First-principles data

Within GFN1-xTB (tight binding), hexagonal close-packed ruthenium metal is found to have an incompressibility of 215 GPa. When it is measured, the bulk modulus is 320.8 GPa (300 K).
ordered Sn0.5Si0.5S2 (space group I-4) was studied in PET-OMAD-S (machine-learned potential), where its incompressibility equals 19 GPa.
Within DFT-PBEsol, Au4OS (space group P-43m) is found to have an incompressibility of 101 GPa.
wurtzite zinc telluride (space group P63mc) was studied in DFT (LDA), where its incompressibility equals 55 GPa. When ZnTe (F-43m) is measured, the bulk modulus is 51 GPa.
Within MACE-MPA-0 (machine-learned potential), Ti3TaO8 (space group P2/m) is found to have an incompressibility of 174 GPa.
ordered PbSi0.5Ge1.5 (space group Cm) was studied in PET-OMat-S (machine-learned potential), where its incompressibility equals 44 GPa.
ScZnInO4 (space group R3m) was studied in SevenNet-l3i5 (machine-learned potential), where its incompressibility equals 140 GPa.
ordered Hf0.5Zr0.5NbO4 (space group Pm) was studied in MACE-MPA-0 (machine-learned potential), where its incompressibility equals 205 GPa.
SiGe (space group Cm) was studied in Tersoff (force field), where its incompressibility equals 86 GPa.
caesium sulphide (space group Fm-3m) was studied in DFT-PBE, where its incompressibility equals 13 GPa. Measurements on Cs2S (Pnma) find a bulk modulus of 6.7 GPa.
SrGa3 (space group Pm-3m) was studied in MACE-MPA-0 (machine-learned potential), where its incompressibility equals 34 GPa.
elemental iron (space group Fm-3m) was studied in DFT-PBEsol (remark: doubtful), where its incompressibility equals 321 GPa. Experimentally, Fe (bcc, Im-3m) has a bulk modulus of 168.3 GPa.
Within DFT-PBE, GaAlPSb (space group Pmm2) (on the lattice of GaAlAsSb) is found to have an incompressibility of 44 GPa.
magnesium telluride (space group Fm-3m) was studied in PET-MAD-S 1.6+D3(BJ) (machine-learned potential), where its incompressibility equals 47 GPa.
Within SevenNet-l3i5 (machine-learned potential), Ta6AlSi (space group Pm-3) is found to have an incompressibility of 176 GPa.
Within rVV10, rock salt zirconium monoarsenide is found to have an incompressibility of 113 GPa.
Within PET-OMAD-S (machine-learned potential), rock salt aluminium antimonide is found to have an incompressibility of 59 GPa. Experimentally, AlSb (F-43m) has a bulk modulus of 58.2 GPa.
Zr2TaC (space group P63/mmc) was studied in PET-OMat-S (machine-learned potential), where its incompressibility equals 148 GPa.
Pb2Cd2SnSe5 (space group R3m) was studied in PET-OMAD-S (machine-learned potential), where its incompressibility equals 55 GPa.
Within DFT (r2SCAN), TiO2-II (space group Pbcn) is found to have an incompressibility of 231 GPa. Experiment gives it a bulk modulus of 206 GPa (quasi-hydrostatic compression in a laser-heated diamond anvil cell).
Within PET-OMat-S (machine-learned potential), Ti2FeSeS2 (space group C2) is found to have an incompressibility of 95 GPa.
zirconium silicon telluride (space group P4/nmm) was studied in DFT (r2SCAN) (remark: doubtful: it relaxed to a cell whose proportions differ from the given one's by over 8%), where its incompressibility equals 42 GPa. Experimentally, ZrSiTe (P4/nmm) has a bulk modulus of 40.9 GPa (single crystal, high-pressure single-crystal X-ray diffraction).
Within DFT-PBE, AuPd (space group P4/mmm) (keeping the AuCu lattice) is found to have an incompressibility of 260 GPa.
La2Co2AlAs (space group P4mm) was studied in PET-OMat-S (machine-learned potential), where its incompressibility equals 52 GPa.
zinc blende tin monocarbide was studied in r²SCAN+rVV10, where its incompressibility equals 140 GPa.
MnFe4Pt2Pd3 (space group Pm) was studied in PET-OMat-S (machine-learned potential), where its incompressibility equals 158 GPa.
cubic barium tin oxide was studied in rigid-ion Morse (force field), where its incompressibility equals 154 GPa. In the lab, it shows a bulk modulus of 176 GPa (cubic perovskite, powder, 300 K, high-pressure synchrotron x-ray diffraction).
Within PET-OMat-S (machine-learned potential), Hf2SiN3 (space group C2/m) is found to have an incompressibility of 235 GPa.
Within DFT-PBEsol, ordered Ba0.5Sr0.5Al4 (space group Cmmm) is found to have an incompressibility of 55 GPa.
Within MACE-MPA-0 (machine-learned potential), Ga3AlN3P (space group P3m1) is found to have an incompressibility of 117 GPa.
CuNbO3 (space group Cc) was studied in MACE-MPA-0+D3(BJ) (machine-learned potential), where its incompressibility equals 165 GPa.
NaSbSe2 (space group R-3m) was studied in DFT-PBEsol, where its incompressibility equals 39 GPa.